- TaSe2 (Cmce), sheet, 2 layers: HSE06+D3(BJ) work function φ 5.59 eV; vs measured: TaSe2 (P63/mmc): work function = 5.5 eV (film, 4 layers, in-situ ultraviolet photoemission)